Computed values

Task: estimate the DFT (r2SCAN) result for In2GaAsPSb (P1).
Answer: V/N 28 A^3/atom

Task: estimate the mBEEF result for RbScCdF6 (rubidium scandium cadmium fluoride) (P312).
Answer: V/N 19 A^3/atom

Task: estimate the rVV10 result for S (Cmcm) (at 8 GPa).
Answer: V/N 19 A^3/atom
In experiments on S (Fddd) at ambient pressure, the volume is 25.78 Å³/atom (diffraction).

Task: estimate the HISS result for MgTi2Ir3 intermetallic (P4/mmm).
Answer: V/N 15 A^3/atom

Task: estimate the DFT (r2SCAN) result for Nb4MoWC2N4 (Cm).
Answer: V/N 11 A^3/atom

Q: What does DFT (LDA) give for Cu2P (copper phosphide) (Fm-3m)?
A: The V/N is 13 A^3/atom.

Task: estimate the hybrid DFT (HSE06) result for RbLi5Bi2 (P3m1).
Answer: V/N 27 A^3/atom

Task: estimate the hybrid DFT (HSE06) result for VCoGe (vanadium cobalt germanide) (P6_3/mmc) ((0001)-plane biaxial strain: -2.4%).
Answer: V/N 12 A^3/atom

Task: estimate the r2SCAN+D4 result for Be3ZnSe4 (beryllium zinc selenide) (P-43m).
Answer: V/N 18 A^3/atom

Task: estimate the DFT (r2SCAN) result for TlAgS (thallium silver sulfide) (P-6m2).
Answer: V/N 24 A^3/atom

Task: estimate the PET-OMat-S (machine-learned potential) result for SrS2 (strontium sulfide) (C2/c).
Answer: V/N 26 A^3/atom

Task: estimate the DFT (PBEsol) result for Sr4SSe3 (R-3m).
Answer: V/N 29 A^3/atom

Task: estimate the PET-MAD-S 1.6 (machine-learned potential) result for BaAu2P4 (barium gold phosphide) (Fddd) ((010)-plane biaxial strain: +1%).
Answer: V/N 24 A^3/atom
Measurements on unstrained BaAu2P4 (Fddd) find a volume of 22.54 Å³/atom (293 K, diffraction).

Q: What does rigid-ion Morse (force field) give for Mg3Zn2O5 (R-3m) (-0.8% biaxial strain in the (0001) plane)?
A: The V/N is 9 A^3/atom.

Q: What does r2SCAN+SOC give for LaZnAl intermetallic (Imm2) ((001)-plane biaxial strain: -2%)?
A: The V/N is 22 A^3/atom.

Q: What does DFT (r2SCAN) give for CsLiZnO2 (cesium lithium zinc oxide) (I-4m2)?
A: The V/N is 15 A^3/atom.